Simulation summary

With SevenNet-l3i5 (machine-learned potential), we obtain for CdPbSSe [I-4m2, No. 119] a volume of 25.5 Å³ per atom. With PET-OMAD-S (machine-learned potential), we obtain for SnGe3S6Se2 [R-3m, No. 166] a volume of 20.5 Å³ per atom. Calculations on barium niobium oxide (BaNbO3) [Pm-3m, No. 221] with LDA yield a volume of 13.2 Å³ per atom. Experimentally, BaNbO3 (Pm-3m) has a volume of 13.18 Å³/atom (diffraction). Calculations on AuTl2 intermetallic [I4/mcm, No. 140] with PBE yield a volume of 26.5 Å³ per atom. As measured, it has a volume of 24.60 Å³/atom (diffraction). With PBE+D3(BJ), we obtain for W2MoS3Se3 [Cm, No. 8] a volume of 18.6 Å³ per atom. Calculations on Si2GeC [P3m1, No. 156] with GFN1-xTB (tight binding) yield a volume of 16.6 Å³ per atom. With PBE, we obtain for niobium phosphide (NbP) [I41md, No. 109] a volume of 16.0 Å³ per atom. Calculations on rhombohedral K2Sn2O3 with r2SCAN yield a volume of 21.3 Å³ per atom. Measurements on K2Sn2O3 (R-3m) find a volume of 21.28 Å³/atom (diffraction). With PET-OMat-S (machine-learned potential), we obtain for tungsten niobium carbide (W3NbC3) [Cm, No. 8] a volume of 11.7 Å³ per atom. With PBE, we obtain for Cs2InBiBr4Cl2 [I4/mmm, No. 139] a volume of 41.2 Å³ per atom. With PET-MAD-S 1.6+D3(BJ) (machine-learned potential), we obtain for Janus SnSSe a volume of 24.4 Å³ per atom. With PET-OMAD-S (machine-learned potential), we obtain for lead cadmium telluride (PbCdTe2) [R-3m, No. 166] a volume of 29.9 Å³ per atom. Calculations on magnesium zinc selenide (MgZnSe2) [R3m, No. 160] with PBE yield a volume of 25.2 Å³ per atom. With r2SCAN, we obtain for PdCo3Ni3AgIn4 [Pm, No. 6] (remark: doubtful) a volume of 16.8 Å³ per atom. With PBEsol, we obtain for corundum-type Ga2O3 a volume of 9.7 Å³ per atom. In experiments on Ga2O3 (C2/m), the volume is 10.44 Å³/atom (273 K, diffraction). Calculations on Ba2GeSe2S2 [P21/m] with r2SCAN yield a volume of 29.7 Å³ per atom.